Simulation summary

Ba$_2$InAsO$_6$ in Fm-3m, No. 225
functional: r2SCAN meta-GGA
bulk modulus K: 154 GPa

nickel(II) pyrovanadate (Ni$_2$V$_2$O$_7$) in C2/m, No. 12
functional: r²SCAN+U
integrated molar absorption coefficient of the strongest IR line: 3652 km/mol per formula unit
ΣI_IR/V (all modes): 119.88 km/mol per Å³
strongest IR peak intensity normalized to the sum of all IR intensities: 23 %
highest Γ-point phonon frequency without LO–TO splitting: 923 cm⁻¹

nickel tungsten oxide (NiWO$_4$) in P2/c, No. 13
functional: r²SCAN+U with the gap of HSE06, with independent particles
extinction coefficient k of the film at 193 nm: 1.46
real part of the film's complex refractive index at 193 nm: 2.17

YNi$_2$CuBe$_2$ in Cmmm, No. 65
functional: PBEsol, from the Fermi surface
mean intraband plasma frequency: 5.25 eV

LiCaAlBi$_2$ in P3m1, No. 156
functional: HSE06 hybrid DFT
net spin moment: 0.00 μ_B/atom

RaSiO$_3$ in Pnma, No. 62
functional: r2SCAN meta-GGA
crystal density: 5.91 g/cm³
energy above the convex hull of competing phases: -8 meV per atom
cohesive energy of the solid: 6.10 eV per atom

TlCuO in I4$_1$/acd, No. 142
functional: r²SCAN+U
net spin moment: 0.00 μ_B/atom

lithium bromide (LiBr) in P6$_3$/mmc, No. 194
functional: HSE06 hybrid DFT
highest Γ-point phonon frequency without LO–TO splitting (HSE06): 392 cm⁻¹
HSE06 integrated intensity of the strongest infrared band: 465 km/mol per formula unit
total IR intensity per unit volume (HSE06): 17.11 km/mol per Å³
HSE06-calculated ratio of the strongest infrared line's strength to the summed strength of all lines: 66 %
ν (strongest IR line, HSE06): 171 cm⁻¹
observed: LiBr (Fm-3m): highest zone-centre phonon 170 cm⁻¹ (film, far-infrared transmission)

Ba$_2$CuO$_3$ in Immm, No. 71
functional: r²SCAN+U
theoretical E$_P$ at the smallest direct gap: 1.08 eV
theoretical offset of the absorption edge above E$_g$: 0.08 eV
birefringence at 589 nm: 1.468
refractive index at 589 nm: 1.73

alpha-gallium sesquioxide, temperature: 300, bands: hse06, carriers: electrons, doping: 19
functional: strained cells' stresses (r²SCAN)
longitudinal elastic constant supplied to AMSET: 373 GPa

WMoSe$_2$S$_2$ in Pmc2$_1$, No. 26, temperature: 300
functional: Boltzmann equation in r²SCAN+rVV10
average κ$_L$ at 300 K (BTE, r2SCAN): 42.96 W/m-K
lowest directional κ$_L$ at 300 K (r2SCAN+vdW): 3.32 W/m-K
κ$_L$,max/κ$_L$,min at 300 K (r2SCAN, BTE): 21.76
mean relative phonon linewidth at 300 K (dispersion-corrected r2SCAN): 0.2 %
relative coherence contribution to the lattice thermal conductivity at 300 K (BTE, r2SCAN): 0.00 %

Hf$_2$TiGeO$_8$ in I-4, No. 82
functional: PBE0
DFT-PBE0 energy gap E$_g$: 5.76 eV

SnAs$_2$S$_2$ in R-3m, No. 166
functional: r²SCAN+rVV10
atomic volume: 24.3 Å³ per atom

LuB in P6/mmm
functional: r²SCAN+rVV10
crystal density: 9.90 g/cm³
energy above the convex hull of competing phases: 110 meV per atom
cohesive energy of the solid: 5.93 eV per atom
total density of states (TDOS) at E$_F$: 0.71 per eV per atom

PrNdTe$_2$ in P4/mmm, No. 123
functional: r²SCAN+rVV10
bulk modulus K: 64 GPa

ScTi13N16 in P4/mmm
functional: r2SCAN meta-GGA
modulus of elasticity in shear: 200 GPa
E: 478 GPa